Simulation summary

Formula & Symmetry & System & Method & Result & measured \\
\hline
monoclinic Pb3GeO4 & Cm, #8 & under an applied pressure of 3 GPa & rev-vdW-DF2 & lattice constant a 4.957 Å; lattice constant b 4.860 Å; lattice constant c 11.08 Å; density 9.435 g/cm³; mean distance to the nearest neighbour 2.124 Å; mean distance from the Pb site to its first shell of neighbours 2.453 Å & - \\
rhombohedral ZrHfGeN & R3m, #160 & under uniaxial strain of +3% in the [0001] direction & DFT (PBEsol) & lattice constant a 3.206 Å; lattice constant c 20.78 Å; density 9.594 g/cm³; mean distance to the nearest neighbour 2.384 Å; shortest distance from N to its first shell of neighbours 2.197 Å; longest distance from N to its first shell of neighbours 2.274 Å & - \\
orthorhombic Hf2Mo2CN & Cmmm, #65 & +2% biaxial strain parallel to (010) & DFT (PBEsol) & lattice constant a 7.112 Å; lattice constant b 7.471 Å; lattice constant c 3.174 Å; density 11.32 g/cm³; mean distance to the nearest neighbour 2.153 Å; shortest distance from Mo to its first shell of neighbours 2.128 Å & - \\
trigonal Ba2CaTi3O9 & P-3m1, #164 & - & r2SCAN meta-GGA & lattice constant a 5.590 Å; lattice constant c 6.826 Å; density 5.414 g/cm³; mean distance to the nearest neighbour 2.133 Å & - \\
Sn2Si4CGe5 & P3m1 & - & DFT (PBE) & lattice constant a 3.969 Å; lattice constant c 19.69 Å; density 4.482 g/cm³; mean distance to the nearest neighbour 2.347 Å & - \\
nevskite (bismuth monoselenide) & P-3m1, #164 & -1.5% biaxial strain parallel to (0001) & PBE+D3(BJ) & lattice constant a 4.158 Å; lattice constant c 23.07 Å; density 8.306 g/cm³; mean distance to the nearest neighbour 2.924 Å; shortest distance from Se to its first shell of neighbours 2.859 Å; longest distance from Se to its first shell of neighbours 3.079 Å & unstrained BiSe (P-3m1): a = 5.99 Å (298 K), density 7.98 g/cm³ \\
tetragonal Sr2HfRuO6 & I4/m, #87 & -1% biaxial strain parallel to (001) & DFT (PBEsol) & lattice constant a 5.566 Å; lattice constant c 8.102 Å; density 7.287 g/cm³; mean distance to the nearest neighbour 2.097 Å; shortest distance from Hf to its first shell of neighbours 2.043 Å; longest distance from Hf to its first shell of neighbours 2.067 Å & - \\
tetragonal Na2MnZnSb2 & P-4m2, #115 & - & DFT (PBE) & lattice constant a 4.418 Å; lattice constant c 7.533 Å; density 4.629 g/cm³; mean distance to the nearest neighbour 2.932 Å & - \\
hexagonal Rb2CdHfSe4 & P-6m2, #187 & - & DFT (PBE) & lattice constant a 4.723 Å; lattice constant c 14.91 Å; density 4.484 g/cm³; mean distance to the nearest neighbour 2.779 Å; shortest distance from Se to its first shell of neighbours 2.530 Å; longest distance from Se to its first shell of neighbours 2.727 Å & - \\
In2NBr & R3m & - & DFT (PBEsol) & lattice constant a 3.596 Å; lattice constant c 25.19 Å; density 5.714 g/cm³; mean distance to the nearest neighbour 2.509 Å; shortest distance from Br to its first shell of neighbours 2.923 Å; longest distance from Br to its first shell of neighbours 3.047 Å & - \\
monoclinic TiMoTe4 & C2/m, #12 & - & rev-vdW-DF2 & lattice constant a 28.07 Å; lattice constant b 3.593 Å; lattice constant c 6.332 Å; density 6.979 g/cm³; mean distance to the nearest neighbour 2.744 Å; β of the conventional cell 102.8 ° & - \\
monoclinic NaMgBO3 & C2/c, #15 & - & r2SCAN meta-GGA & lattice constant a 4.994 Å; lattice constant b 8.800 Å; lattice constant c 5.496 Å; density 2.968 g/cm³; mean distance to the nearest neighbour 1.679 Å; β of the conventional cell 100.5 ° & a = 5.013, b = 8.801, c = 5.528 Å (295 K, powder X-ray diffraction, on the paper's own axes) \\
Sn3SiO8 & R-3 & -0.5% biaxial strain in the (0001) plane & DFT (PBEsol) & lattice constant a 6.873 Å; lattice constant c 8.841 Å; density 7.055 g/cm³; mean distance to the nearest neighbour 1.899 Å; shortest distance from Si to its first shell of neighbours 1.828 Å; longest distance from Si to its first shell of neighbours 1.828 Å & - \\
Sn6GeSi3 & Cm & - & r2SCAN meta-GGA & lattice constant a 22.51 Å; lattice constant b 4.327 Å; lattice constant c 6.142 Å; density 5.006 g/cm³; mean distance to the nearest neighbour 2.569 Å; β of the conventional cell 105.5 ° & - \\
orthorhombic RuNiCu & Fmm2, #42 & under an applied pressure of 5 GPa & DFT (PBE) & lattice constant a 2.717 Å; lattice constant b 4.258 Å; lattice constant c 12.74 Å; density 10.06 g/cm³; mean distance to the nearest neighbour 2.465 Å; shortest distance from Ru to its first shell of neighbours 2.506 Å & - \\
orthorhombic SmFe2Al3 & Pbcm, #57 & - & DFT (PBE) & lattice constant a 12.59 Å; lattice constant b 6.094 Å; lattice constant c 5.257 Å & - \\
trigonal Sr3SiS & P3m1, #156 & - & DFT (PBEsol) & lattice constant a 4.833 Å; lattice constant c 8.200 Å; density 3.233 g/cm³; mean distance to the nearest neighbour 3.015 Å; shortest distance from S to its first shell of neighbours 2.987 Å; longest distance from S to its first shell of neighbours 3.068 Å & - \\
rhombohedral Cs4HfTiCl12 & R-3m, #166 & - & DFT (PBEsol) & lattice constant a 7.254 Å; lattice constant c 35.51 Å; density 3.643 g/cm³; mean distance to the nearest neighbour 2.661 Å; shortest distance from Cs to its first shell of neighbours 3.608 Å; longest distance from Cs to its first shell of neighbours 3.653 Å & - \\
rhombohedral MgCdSn2O6 & R3, #146 & - & DFT (PBE) & lattice constant a 5.450 Å; lattice constant c 14.63 Å; density 6.221 g/cm³; mean distance to the nearest neighbour 2.091 Å & - \\
trigonal Li6In5Al & P3m1, #156 & under an applied pressure of 5 GPa & DFT (PBE) & lattice constant a 4.646 Å; lattice constant c 11.31 Å; density 5.051 g/cm³; mean distance to the nearest neighbour 2.782 Å; shortest distance from In to its first shell of neighbours 2.739 Å; longest distance from In to its first shell of neighbours 3.363 Å & - \\
orthorhombic SnGeO4 & Cmmm, #65 & under an applied pressure of 5 GPa & DFT (PBEsol) & lattice constant a 6.402 Å; lattice constant b 6.499 Å; lattice constant c 3.040 Å; density 6.704 g/cm³; mean distance to the nearest neighbour 1.917 Å; shortest distance from Ge to its first shell of neighbours 1.873 Å & - \\
orthorhombic Fe3Co & Cmmm, #65 & under uniaxial strain of +1.5% in the [001] direction & DFT-LDA & lattice constant a 2.719 Å; lattice constant b 3.902 Å; lattice constant c 7.914 Å; density 8.959 g/cm³; mean distance to the nearest neighbour 2.378 Å; shortest distance from Co to its first shell of neighbours 2.378 Å & - \\
monoclinic WMoSSe3 & Cm, #8 & - & PBE+D3(BJ) & lattice constant a 25.91 Å; lattice constant b 3.247 Å; lattice constant c 5.617 Å; density 7.900 g/cm³; mean distance to the nearest neighbour 2.486 Å; β of the conventional cell 102.5 ° & - \\
orthorhombic InGaN2 & Pmn2_1, #31 & +1% biaxial strain parallel to (001) & DFT (PBE) & lattice constant a 3.421 Å; lattice constant b 6.005 Å; lattice constant c 5.445 Å; density 6.312 g/cm³; mean distance to the nearest neighbour 2.022 Å; shortest distance from Ga to its first shell of neighbours 1.961 Å & - \\
α-germanium selenide & - & - & rev-vdW-DF2 & lattice constant a 11.00 Å; lattice constant b 3.891 Å; lattice constant c 4.381 Å; density 5.369 g/cm³; mean distance to the nearest neighbour 2.589 Å; shortest distance from Se to its first shell of neighbours 2.589 Å & a = 10.82, c = 4.403 Å (orthorhombic black-phosphorus-like, Pnma setting, X-ray diffraction, on the paper's own axes), density 5.52 g/cm³ (orthorhombic) \\
trigonal ZnCdTe2 & P3m1, #156 & under uniaxial strain of -2.25% in the [11-20] direction & DFT (PBE) & lattice constant a 4.516 Å; lattice constant c 29.97 Å; density 5.524 g/cm³; mean distance to the nearest neighbour 2.743 Å; shortest distance from Zn to its first shell of neighbours 2.677 Å; longest distance from Zn to its first shell of neighbours 2.743 Å & - \\
trigonal Nb2CoCuSn2 & P3m1, #156 & - & DFT (PBEsol) & lattice constant a 4.347 Å; lattice constant c 6.026 Å; density 9.192 g/cm³; mean distance to the nearest neighbour 2.608 Å; shortest distance from Cu to its first shell of neighbours 2.530 Å; longest distance from Cu to its first shell of neighbours 2.788 Å & - \\
Mo3ReS6Se2 & P3m1 & +4.5% biaxial strain in the (0001) plane & PBE+D3(BJ) & lattice constant a 3.303 Å; lattice constant c 23.89 Å; density 6.065 g/cm³; mean distance to the nearest neighbour 2.441 Å; shortest distance from S to its first shell of neighbours 2.381 Å; longest distance from S to its first shell of neighbours 2.436 Å & - \\
orthorhombic K5AuO2I2 & Pbam, #55 & under an applied pressure of 1 GPa & DFT (PBEsol) & lattice constant a 7.030 Å; lattice constant b 13.75 Å; lattice constant c 5.385 Å; density 4.329 g/cm³; mean distance to the nearest neighbour 2.618 Å; shortest distance from O to its first shell of neighbours 2.015 Å & K5AuO2I2 (Pbam): a = 7.204, b = 14.027, c = 5.511 Å (diffraction, on the paper's own axes) \\
hexagonal Fe3TlTe3 & P6_3/m, #176 & under uniaxial strain of +0.8% in the [0001] direction & DFT (PBE) & lattice constant a 9.445 Å; lattice constant c 4.283 Å; density 7.576 g/cm³; mean distance to the nearest neighbour 2.709 Å; shortest distance from Fe to its first shell of neighbours 2.488 Å; longest distance from Fe to its first shell of neighbours 2.697 Å & unstrained Fe3TlTe3 (P63/m): a = 9.35, c = 4.223 Å (diffraction) \\
monoclinic MnSiCO & Cm, #8 & -1.5% biaxial strain parallel to (001) & DFT (PBE) & lattice constant a 5.266 Å; lattice constant b 3.097 Å; lattice constant c 5.419 Å; density 4.173 g/cm³; mean distance to the nearest neighbour 1.850 Å; shortest distance from O to its first shell of neighbours 1.765 Å & - \\
Cu2HgSiSe4 & I-4 & - & DFT (PBE) & lattice constant a 5.719 Å; lattice constant c 11.48 Å; density 5.943 g/cm³; mean distance to the nearest neighbour 2.416 Å & Cu2HgSiSe4 (wurtz-stannite, Pmn21): density 6.248 g/cm³ (300 K, X-ray) \\